Simulation summary

At the PET-OMat-S (machine-learned potential) level, Mg2ZnAl (P4mm) (remark: without LO-TO splitting) shows a highest zone-center phonon of 241 cm-1.
At the GGA-PBEsol level, MgScGa6 (P4/mmm) (remark: without LO-TO splitting) shows a highest zone-center phonon of 244 cm-1.
According to MACE-MPA-0 (machine-learned potential), ordered Cd0.5Hg0.5S0.5Se0.5 (P3m1) (-2.4% biaxial strain in the (0001) plane) (remark: without LO-TO splitting) has a highest zone-center phonon of 235 cm-1.
According to MACE-MPA-0+D3(BJ) (machine-learned potential), KLiTeBr4Cl2 (C2) (remark: without LO-TO splitting) has a highest zone-center phonon of 278 cm-1.
At the GGA-PBEsol level, Rh2CoRuAl4 (R-3m) (remark: without LO-TO splitting) shows a highest zone-center phonon of 363 cm-1.
According to PET-OMat-S (machine-learned potential), Ca3FeN3 (Cmcm) (remark: without LO-TO splitting) has a highest zone-center phonon of 650 cm-1.
At the HSE06+D3(BJ) level, C7H5IO2 (P21) (at 4.5 GPa) (remark: without LO-TO splitting) shows a highest zone-center phonon of 3276 cm-1.
At the MACE-MPA-0 (machine-learned potential) level, Mn4ZnGaC2 (P-6m2) (remark: without LO-TO splitting) shows a highest zone-center phonon of 531 cm-1.
At the GGA-PBEsol level, perovskite KZnF3 (Pm-3m) (+2.4% biaxial strain in the (110) plane, other dimensions held) (remark: without LO-TO splitting) shows a highest zone-center phonon of 386 cm-1. As measured, KZnF3 (Pm-3m) has a highest zone-centre phonon of 408 cm⁻¹ (at room temperature, by infrared reflectivity, on a single crystal).
At the r2SCAN+D4 level, C20F18 (C2) (remark: without LO-TO splitting) shows a highest zone-center phonon of 1682 cm-1.
At the LDA level, NbPd (P4/mmm) (remark: without LO-TO splitting) shows a highest zone-center phonon of 218 cm-1.
According to MACE-MPA-0 (machine-learned potential), ZrSc5Ru8In2 (P2/m) (remark: without LO-TO splitting) has a highest zone-center phonon of 228 cm-1.
At the PET-OMat-S (machine-learned potential) level, CdZn6Se7 (R3m) (remark: without LO-TO splitting) shows a highest zone-center phonon of 228 cm-1.
At the GGA-PBEsol level, CaF2-type NiSi2 (-0.75% biaxial strain in the (001) plane) (remark: without LO-TO splitting) shows a highest zone-center phonon of 339 cm-1.
According to EAM (force field), Fe7Pt (I4/mmm) (remark: without LO-TO splitting) has a highest zone-center phonon of 318 cm-1.
At the MACE-MPA-0+D3(BJ) (machine-learned potential) level, Zn4ScGaO7 (P63/mmc) (remark: without LO-TO splitting) shows a highest zone-center phonon of 610 cm-1.
According to SevenNet-l3i5+D3(BJ) (machine-learned potential), bromoform (CHBr3) (P63) (at 1.5 GPa) (remark: without LO-TO splitting) has a highest zone-center phonon of 3140 cm-1.
According to PET-OMat-S (machine-learned potential), V5MoFe4 (P4/mmm) (remark: without LO-TO splitting) has a highest zone-center phonon of 323 cm-1.
At the PET-OMat-S (machine-learned potential) level, MnPdNi6 (P-6m2) (remark: without LO-TO splitting) shows a highest zone-center phonon of 279 cm-1.
According to GGA-PBEsol, LaPt2Zn2 (I4/mmm) (remark: without LO-TO splitting) has a highest zone-center phonon of 185 cm-1.
According to MACE-MPA-0 (machine-learned potential), Cu2Ga2S3Te (C2) (remark: without LO-TO splitting) has a highest zone-center phonon of 299 cm-1.
At the rVV10 level, C4Br2F6Te (C2/c) (remark: without LO-TO splitting) shows a highest zone-center phonon of 1701 cm-1.
According to SevenNet-l3i5 (machine-learned potential), RhFeBi2O8 (Cmmm) (remark: without LO-TO splitting) has a highest zone-center phonon of 598 cm-1.
At the MACE-MPA-0+D3(BJ) (machine-learned potential) level, Pb2Y2ZnW2O12 (R-3) (remark: without LO-TO splitting) shows a highest zone-center phonon of 794 cm-1.
According to SevenNet-0 (machine-learned potential), W2RuNi2Si4 (P3m1) (remark: doubtful: it relaxed to a cell whose proportions differ from the given one's by over 8%; without LO-TO splitting) has a highest zone-center phonon of 362 cm-1.
At the GGA-PBEsol level, Ba3SiAlSn2 (Imm2) (remark: without LO-TO splitting) shows a highest zone-center phonon of 381 cm-1.
According to PET-MAD-S 1.6 (machine-learned potential), InAlWO6 (P-31c) (remark: without LO-TO splitting) has a highest zone-center phonon of 820 cm-1.
According to EAM (force field), Co6Ag (C2/m) (remark: without LO-TO splitting) has a highest zone-center phonon of 286 cm-1.
According to GGA-PBEsol, BaFBr (P4/nmm) (on the lattice of BaFCl) (remark: without LO-TO splitting) has a highest zone-center phonon of 288 cm-1.
According to SevenNet-l3i5 (machine-learned potential), Sr2Li2CoO2Se2 (I4/mmm) (remark: doubtful: it relaxed to a cell whose proportions differ from the given one's by over 8%; without LO-TO splitting) has a highest zone-center phonon of 417 cm-1.
According to r²SCAN, Sr3Al2Sn4 (C2/m) (remark: without LO-TO splitting) has a highest zone-center phonon of 263 cm-1.
At the MACE-MPA-0 (machine-learned potential) level, Mg2SnSe4 (Fd-3m) (remark: without LO-TO splitting) shows a highest zone-center phonon of 254 cm-1.